Computed values

Ga2TeSe (P63mc), sheet, 2 layers by evGW0@r²SCAN -> computed direct band gap 2.308 eV [expt.: GaTe0.5Se0.5 (alloy, monoclinic, C2/m): band gap = 1.8 eV (nanostructure, photoluminescence)]
Ca3VN3 (Cmcm), (001) surface, 7.5 Å film by DFT (PBEsol) (remark: doubtful: the gap is so narrow that the bands may be crossed or inverted) -> computed direct band gap 0.092 eV
ordered In0.75Ga0.25P0.25Sb0.75(010) surface (Cm), 6.6 Å thick film by HSE06 hybrid DFT -> computed direct band gap 1.093 eV
InSbS (C2/m) by DFT-LDA -> computed direct band gap 1.091 eV